How well do first-principles methods describe C12H22Se2Si2 (P-1)?

Volume. Calculations give 10.55 Å³/atom with r²SCAN+rVV10. Measurements give 11.21 Å³/atom (200 K, diffraction).